Simulation summary

HSE predicts that a Bi dopant on a Pb site in orthorhombic RbPb2Br5 (Fmmm) (1 out of 8) has a theoretical widest band gap in the vicinity of the Fermi level of 2.882 eV and a theoretical energy gap between occupied and unoccupied states of 0.000 eV. Experiment gives undoped RbPb2Br5 (I4/mcm) an optical gap of 3.47 eV (polarized optical absorption edge).

r²SCAN predicts that rhombohedral La2TeH4 (R-3m) has a theoretical widest band gap in the vicinity of the Fermi level of 2.242 eV and a theoretical energy gap between occupied and unoccupied states of 2.242 eV.